Simulation summary

crystal, space group, case, theory, remark, magnetic moment per atom [μB per atom], observed
rhombohedral TiMoCo10, R-3, -, r2SCAN meta-GGA, doubtful, 1.09, -
trigonal Ti2VSSe5, P3m1, -, TM, -, 0.12, -
CoTiCl6, R-3, -, DFT-LDA, -, 0.38, -
tetragonal MnCu5Sb, P4/mmm, -, WC, -, 0.57, -
orthorhombic Hf2FeIr3, Cmmm, -, N12, -, 0.32, -
monoclinic CoPt3Fe4, C2/m, -, HSEsol, -, 2.00, -
rhombohedral Fe6Co, R-3m, at 1.5 GPa, MS-B86bl, -, 2.30, -
BaPbMnO4, I4mm, -, mBJ, -, 0.00, -
tetragonal TaCoNiGa, P-42m, -, r2SCAN meta-GGA, -, 0.34, -
tetragonal WCo2Rh, I4/mmm, at 5 GPa, DFT (PBEsol), -, 0.00, -
cubic K2CuTlF6, Fm-3m, -, DFT (PBEsol), -, 0.03, -
monoclinic K2NiPbO4, P2/m, FM state, HSE06 hybrid DFT, -, 0.25, -
orthorhombic MnFe3PtNi, Pmm2, at 7.5 GPa, HSE12, -, 2.35, -
rhombohedral MgTi3Fe4, R-3m, -, WC, -, 0.20, -
CaMn2P2, I4/mmm, +0.5% biaxial strain in the (001) plane, DFT (PBEsol), -, 0.40, -
orthorhombic AgMnTiS4, Imma, -, HISS, -, 0.00, -
tetragonal Ni2AuZn, P4/mmm, at 5 GPa, HSE06 hybrid DFT, doubtful: the cell isn't fully relaxed, 0.21, -
fct CoPt, -, -, DFT (PBEsol), -, 1.10, net moment 1.2 μB/atom
rhombohedral KGdTe2, R-3m, -, optB86b-vdW+U, -, 1.75, -
Ba3SrFe2Se9, P3m1, at 6 GPa, WC, not the ground state, 0.04, -
rhombohedral NiRhF6, R-3, -, OFR2, -, 0.37, -
UPtIn, P-62m, -, DFT (PBEsol), -, 0.72, "saturation moment per atom 0.0833 μB (Fe2P type, polycrystal, 4.2 K, spontaneous moment)"
cubic UFe4Al, F-43m, -, DFT (PBEsol), doubtful, 0.72, -
rhombohedral KPrO2, R-3m, -, HSE06 hybrid DFT, -, 0.50, -
MnFeAu4Zn2, P4/mmm, -, DFT-LDA, -, 0.87, -
tetragonal Ti4RhCo3, P4/mmm, -, PBEsol+SOC, -, 0.35, -
orthorhombic Ru4Co2PdNi, Amm2, -, DFT-LDA, -, 0.37, -
orthorhombic KUCuS3, Cmcm, uniaxially strained by +1% along [001], BEEF-vdW, -, 0.33, -
rhombohedral Mn12Si5, R32, -, WC, -, 1.64, -
monoclinic Sr2CoB2O6, C2/m, "+3% biaxial strain in (001), no Poisson relaxation", r2SCAN meta-GGA, -, 0.27, -
trigonal Sr3MgFe2O9, P-3m1, -, DFT (PBEsol), -, 0.00, -
rhombohedral LuFe2O4, R-3m, -, DFT (PBEsol), -, 1.29, "saturation moment per atom 0.4143 μB (charge-ordered layered rhombohedral-derived, magnetisation)"